## tetragonal CHf2N (P4/mmm), neutral V(N), 32-atom supercell
DFT (PBE) results
density of states within about 0.4 eV of the Fermi level: 0.228 states/eV per atom

## rhombohedral BiSeTeTl (R3m), (11-20) slab, d_slab = 4.3 Å
HSEsol results
computed smallest direct gap: 1.760 eV

## Li4Zn4AsP3 (P-43m)
DFT (PBE) results
formation energy: -0.55 eV/atom

## monoclinic CoP2 (P21/c), (010) slab, d_slab = 11.1 Å
PW91 results
remark: doubtful: the gap is so narrow that the bands may be crossed or inverted
computed smallest direct gap: 0.311 eV
measured: bulk CoP2 (P21/c): band gap = 0.34 eV (powder, temperature dependence of resistivity)

## tetragonal Pt5Rh3 (I4/mmm), neutral O(i), 32-atom supercell
DFT (PBEsol) results
largest shift of a host atom: 0.265 Å

## GaAl3P3As (Pmm2), Sn substituting for Ga, 1 in 4
PBEsol+D3(BJ) results
remark: doubtful: it includes the strain energy of another functional's geometry
substitution energy: 1.49 eV

## cubic Cu5Lu (F-43m), Zn(Cu) (16-fold site), 1-in-20 replacement
DFT (r2SCAN) results
substitution energy: -0.35 eV

## orthorhombic HfO3Sr (Pnma), (100) slab, d_slab = 11.6 Å
DFT (r2SCAN) results
ionization energy: 6.05 eV

## Nb2CrFe (P4/mmm)
DFT (PBE) results
density of states within about 0.2 eV of the Fermi level: 0.676 states/eV per atom
mean Fermi velocity: 2.920 10⁵ m/s
spin polarisation near the Fermi level: 17.85 %
largest spin moment on one atom: 0.651 μB

## YScAl2O6 (R32)
MACE-MPA-0 (machine-learned potential) results
remark: doubtful: the cell and its end members may not have kept one structure
energy of mixing from YAlO3 and ScAlO3 in the R-3c structure: 14.75 meV/atom

## 1T-PtTe2
PBE+D3(BJ) results
remark: doubtful
density of states within about 0.4 eV of the Fermi level: 0.383 states/eV per atom

## Ag2CdO4 (I41/amd)
DFT (PBE) results
lattice constant a: 5.983 Å
lattice constant c: 11.98 Å

## orthorhombic AlGaTi2 (Pmmm)
DFT (PBE) results
density of states within about 0.2 eV of the Fermi level: 0.832 states/eV per atom
shear modulus (Hill average): 70.28 GPa
Young's modulus (Hill average): 175.4 GPa

## rhombohedral AlMgO4Sc (R3m), neutral Sc(i), 28-atom supercell, +0.5% in-plane biaxial strain, (0001)-oriented in the ordered crystal's frame, pure-element reservoirs
DFT-LDA results
remark: doubtful: it includes the strain energy of another functional's geometry
formation energy: 3.83 eV

## cubic Ge4SiSn3 (P-43m)
PW91 results
volume: 27.6 Å³/atom

## trigonal GeS5SbScSn (P3m1)
rVV10 results
density: 4.115 g/cm³
mean distance to the nearest neighbour: 2.700 Å
lattice constant a: 3.915 Å
lattice constant c: 15.76 Å
mean distance from S to its 3 nearest neighbours: 2.708 Å